At the PET-OMAD-S (machine-learned potential) level, SnSi5 (space group I-4m2) (at 1.5 GPa) shows an average lattice thermal conductivity at 300 K of 28.46 W/m-K, a phonon thermal conductivity κph in the plane normal to c at 300 K of 33.38 W/m-K and a directionally averaged lattice thermal conductivity at 300 K without isotope scattering of 30.34 W/m-K.
According to PET-MAD-S 1.6 (machine-learned potential), MgZnSe2 (space group P3m1) (at 4.5 GPa) has an average lattice thermal conductivity at 300 K of 13.72 W/m-K, a phonon thermal conductivity κph in the plane normal to c at 300 K of 14.27 W/m-K, a κL along the c axis at 300 K of 12.62 W/m-K and a directionally averaged lattice thermal conductivity at 300 K without isotope scattering of 14.56 W/m-K.
Experiment gives MgO (Fm-3m) a thermal conductivity of 36 W/(m K) (approximate value) and a thermal conductivity of 60 W/(m K) (295 K). Experiment gives MgO (cubic, Fm-3m) a thermal conductivity of 36 W/(m K). At the r²SCAN level, NiAs-type magnesium oxide (space group P63/mmc) shows an average lattice thermal conductivity at 300 K of 18.66 W/m-K, a phonon thermal conductivity κph in the plane normal to c at 300 K of 18.54 W/m-K, a κL along the c axis at 300 K of 18.91 W/m-K and a directionally averaged lattice thermal conductivity at 300 K without isotope scattering of 19.30 W/m-K.
At the PET-OMat-S (machine-learned potential) level, Cd3Se2Te (space group P3m1) shows an average lattice thermal conductivity at 300 K of 4.435 W/m-K, a phonon thermal conductivity κph in the plane normal to c at 300 K of 4.494 W/m-K, a κL along the c axis at 300 K of 4.316 W/m-K and a directionally averaged lattice thermal conductivity at 300 K without isotope scattering of 4.494 W/m-K.
According to PET-MAD-S 1.6+D3(BJ) (machine-learned potential), 1T-HfSe2 (space group P-3m1) (+3.6% shear strain between [1-100] and [11-20]) has an average lattice thermal conductivity at 300 K of 6.046 W/m-K, a phonon thermal conductivity κph in the plane normal to c at 300 K of 8.242 W/m-K, a κL along the c axis at 300 K of 1.653 W/m-K and a directionally averaged lattice thermal conductivity at 300 K without isotope scattering of 6.096 W/m-K.
Experiment gives AlAs (F-43m) at ambient pressure a thermal conductivity of 0.8 W/(cm K) (300 K). Experiment gives AlAs (sphalerite, F-43m) at ambient pressure a thermal conductivity of 84 W/(m K) (300 K). Experiment gives AlAs (zincblende, F-43m) at ambient pressure a thermal conductivity of 91 W/(m K) (298 K). At the PET-OMat-S+D3(BJ) (machine-learned potential) level, wurtzite AlAs (space group P63mc) (at 1 GPa) shows an average lattice thermal conductivity at 300 K of 62.29 W/m-K, a phonon thermal conductivity κph in the plane normal to c at 300 K of 60.84 W/m-K, a κL along the c axis at 300 K of 65.19 W/m-K and a directionally averaged lattice thermal conductivity at 300 K without isotope scattering of 62.29 W/m-K.
At the PET-OMAD-S (machine-learned potential) level, Ga2AlPAs2 (space group I-4m2) (+0.8% biaxial strain parallel to (001)) shows an average lattice thermal conductivity at 300 K of 31.30 W/m-K, a phonon thermal conductivity κph in the plane normal to c at 300 K of 35.04 W/m-K and a directionally averaged lattice thermal conductivity at 300 K without isotope scattering of 31.91 W/m-K.
According to PET-OMat-S+D3(BJ) (machine-learned potential), ZnCd3Te4 (space group P-43m) has an average lattice thermal conductivity at 300 K of 3.884 W/m-K and a directionally averaged lattice thermal conductivity at 300 K without isotope scattering of 3.951 W/m-K.
At the GGA-PBEsol level, In5P3AsSb (space group R3m) (remark: doubtful) shows an average lattice thermal conductivity at 300 K of 8.869 W/m-K, a κL along the c axis at 300 K of 5.734 W/m-K and a directionally averaged lattice thermal conductivity at 300 K without isotope scattering of 8.893 W/m-K.
As measured, unstrained SiO2 (low-quartz, P3121) has a thermal conductivity of 7.6 W/(m K) (298 K, average over crystal directions). As measured, unstrained SiO2 (quartz, P3121) has a thermal conductivity of 11.4 W/(m K) (single crystal, along c, 273 K). As measured, unstrained SiO2 (α-quartz, P3121) has a thermal conductivity of 0.0621 W/(cm K) (single crystal, in the basal plane, 300 K). According to PET-OMAD-S (machine-learned potential), α-quartz silica (-2% biaxial strain parallel to (0001)) has an average lattice thermal conductivity at 300 K of 7.086 W/m-K, a phonon thermal conductivity κph in the plane normal to c at 300 K of 5.072 W/m-K, a κL along the c axis at 300 K of 11.11 W/m-K and a directionally averaged lattice thermal conductivity at 300 K without isotope scattering of 7.102 W/m-K.
According to r²SCAN, SrCaO2 (space group P4/mmm) ((3+3) SL) has an average lattice thermal conductivity at 300 K of 7.100 W/m-K, a phonon thermal conductivity κph in the plane normal to c at 300 K of 7.658 W/m-K, a κL along the c axis at 300 K of 5.984 W/m-K and a directionally averaged lattice thermal conductivity at 300 K without isotope scattering of 7.133 W/m-K.
According to r²SCAN, Mg4ZnO5 (space group R-3m) has an average lattice thermal conductivity at 300 K of 15.18 W/m-K, a phonon thermal conductivity κph in the plane normal to c at 300 K of 18.46 W/m-K, a κL along the c axis at 300 K of 8.596 W/m-K and a directionally averaged lattice thermal conductivity at 300 K without isotope scattering of 16.00 W/m-K.
In the lab, unstrained GaP (F-43m) shows a thermal conductivity of 110 W/(m K) (300 K). In the lab, unstrained GaP (cubic, F-43m) shows a thermal conductivity of 75.2 W/(m K) (298 K). In the lab, unstrained GaP (zincblende, F-43m) shows a thermal conductivity of 110 W/(m K) (298 K). According to PET-MAD-S 1.6 (machine-learned potential), wurtzite gallium phosphide (space group P63mc) (+3% biaxial strain parallel to (11-20)) has an average lattice thermal conductivity at 300 K of 59.39 W/m-K, a phonon thermal conductivity κph in the plane normal to c at 300 K of 62.44 W/m-K, a κL along the c axis at 300 K of 53.29 W/m-K and a directionally averaged lattice thermal conductivity at 300 K without isotope scattering of 62.58 W/m-K.
According to r²SCAN, LiMgSeI (space group R3m) has an average lattice thermal conductivity at 300 K of 5.528 W/m-K, a phonon thermal conductivity κph in the plane normal to c at 300 K of 6.495 W/m-K, a κL along the c axis at 300 K of 3.594 W/m-K and a directionally averaged lattice thermal conductivity at 300 K without isotope scattering of 5.670 W/m-K.
At the PET-OMat-S+D3(BJ) (machine-learned potential) level, Zn3CdTe4 (space group P-43m) shows an average lattice thermal conductivity at 300 K of 6.732 W/m-K and a directionally averaged lattice thermal conductivity at 300 K without isotope scattering of 6.901 W/m-K.
In the lab, PtS2 (P-3m1) shows a thermal conductivity of 85.6 W/(m K) (film, 4 nm, in the basal plane, 295 K, optothermal Raman). According to r²SCAN, PtS2 (space group Fd-3m) (remark: doubtful) has an average lattice thermal conductivity at 300 K of 41.64 W/m-K and a directionally averaged lattice thermal conductivity at 300 K without isotope scattering of 42.53 W/m-K.
At the r²SCAN level, InAlPSb (space group R3m) shows an average lattice thermal conductivity at 300 K of 15.32 W/m-K, a phonon thermal conductivity κph in the plane normal to c at 300 K of 16.70 W/m-K, a κL along the c axis at 300 K of 12.57 W/m-K and a directionally averaged lattice thermal conductivity at 300 K without isotope scattering of 15.41 W/m-K.
At the PET-OMat-S (machine-learned potential) level, Ga3AlN3As (space group R3m) shows an average lattice thermal conductivity at 300 K of 24.60 W/m-K, a phonon thermal conductivity κph in the plane normal to c at 300 K of 24.17 W/m-K, a κL along the c axis at 300 K of 25.48 W/m-K and a directionally averaged lattice thermal conductivity at 300 K without isotope scattering of 25.09 W/m-K.
According to PET-OMAD-S+D3(BJ) (machine-learned potential), Te2Se (space group R3m) has an average lattice thermal conductivity at 300 K of 1.888 W/m-K, a phonon thermal conductivity κph in the plane normal to c at 300 K of 2.111 W/m-K, a κL along the c axis at 300 K of 1.443 W/m-K and a directionally averaged lattice thermal conductivity at 300 K without isotope scattering of 1.905 W/m-K.
According to PET-MAD-S 1.6+D3(BJ) (machine-learned potential), Zn3SSe2 (space group Imm2) has an average lattice thermal conductivity at 300 K of 18.88 W/m-K and a directionally averaged lattice thermal conductivity at 300 K without isotope scattering of 19.86 W/m-K.
At the r²SCAN level, CdHgS2 (space group P-4m2) ((1+1) SL) shows an average lattice thermal conductivity at 300 K of 1.639 W/m-K, a phonon thermal conductivity κph in the plane normal to c at 300 K of 1.850 W/m-K, a κL along the c axis at 300 K of 1.216 W/m-K and a directionally averaged lattice thermal conductivity at 300 K without isotope scattering of 1.657 W/m-K.
At the PET-OMAD-S (machine-learned potential) level, InAsO4 (space group Cmcm) shows an average lattice thermal conductivity at 300 K of 8.244 W/m-K and a directionally averaged lattice thermal conductivity at 300 K without isotope scattering of 8.251 W/m-K.
At the PET-OMat-S (machine-learned potential) level, HfGe3O8 (space group P2/m) shows an average lattice thermal conductivity at 300 K of 15.06 W/m-K and a directionally averaged lattice thermal conductivity at 300 K without isotope scattering of 15.34 W/m-K.
According to r²SCAN, Rb2NaIrF6 (space group Fm-3m) has an average lattice thermal conductivity at 300 K of 1.413 W/m-K and a directionally averaged lattice thermal conductivity at 300 K without isotope scattering of 1.414 W/m-K.
According to PET-MAD-S 1.6 (machine-learned potential), InGa3As4 (space group P-4m2) has an average lattice thermal conductivity at 300 K of 20.00 W/m-K, a phonon thermal conductivity κph in the plane normal to c at 300 K of 22.13 W/m-K, a κL along the c axis at 300 K of 15.74 W/m-K and a directionally averaged lattice thermal conductivity at 300 K without isotope scattering of 20.23 W/m-K.
At the PET-MAD-S 1.6 (machine-learned potential) level, Ge3Si4 (space group R-3m) shows an average lattice thermal conductivity at 300 K of 70.59 W/m-K, a phonon thermal conductivity κph in the plane normal to c at 300 K of 77.94 W/m-K, a κL along the c axis at 300 K of 55.88 W/m-K and a directionally averaged lattice thermal conductivity at 300 K without isotope scattering of 82.23 W/m-K.
In the lab, AlN (P63mc) shows a thermal conductivity of 170 W/(m K) (manufacturer's data), a thermal conductivity of 180 W/(m K) (ceramic, sintered) and a thermal conductivity of 170 W/(m K) (packaging ceramic). At the PET-MAD-S 1.6+D3(BJ) (machine-learned potential) level, aluminum nitride (AlN) (space group P42/mnm) shows an average lattice thermal conductivity at 300 K of 214.5 W/m-K, a phonon thermal conductivity κph in the plane normal to c at 300 K of 185.0 W/m-K, a κL along the c axis at 300 K of 273.6 W/m-K and a directionally averaged lattice thermal conductivity at 300 K without isotope scattering of 214.7 W/m-K.
According to PET-OMat-S (machine-learned potential), Ga3AlN4 (space group P-43m) has an average lattice thermal conductivity at 300 K of 108.5 W/m-K and a directionally averaged lattice thermal conductivity at 300 K without isotope scattering of 119.2 W/m-K.
According to PET-OMat-S (machine-learned potential), B3P2Sb (space group P3m1) (-1% biaxial strain parallel to (0001)) has an average lattice thermal conductivity at 300 K of 124.6 W/m-K, a phonon thermal conductivity κph in the plane normal to c at 300 K of 154.8 W/m-K, a κL along the c axis at 300 K of 64.30 W/m-K and a directionally averaged lattice thermal conductivity at 300 K without isotope scattering of 140.8 W/m-K.
At the PET-OMAD-S (machine-learned potential) level, Na3LaO3 (space group Pm-3m) shows an average lattice thermal conductivity at 300 K of 3.883 W/m-K and a directionally averaged lattice thermal conductivity at 300 K without isotope scattering of 3.884 W/m-K.
At the r²SCAN level, KRhS2 (space group P-3m1) (remark: doubtful: two programs disagree under PBEsol) shows an average lattice thermal conductivity at 300 K of 13.78 W/m-K and a directionally averaged lattice thermal conductivity at 300 K without isotope scattering of 14.01 W/m-K.
Experimentally, Se (P3121) has a thermal conductivity of 0.02 W/(cm K) (hexagonal, 300 K), a thermal conductivity of 1.31 W/(m K) (gray (trigonal), in the basal plane, 298 K) and a thermal conductivity of 4.52 W/(m K) (along c, 300 K, compiled reference value). At the PET-OMat-S+D3(BJ) (machine-learned potential) level, selenium (Se) (space group P3121) shows an average lattice thermal conductivity at 300 K of 2.772 W/m-K, a phonon thermal conductivity κph in the plane normal to c at 300 K of 1.693 W/m-K, a κL along the c axis at 300 K of 4.929 W/m-K and a directionally averaged lattice thermal conductivity at 300 K without isotope scattering of 2.824 W/m-K.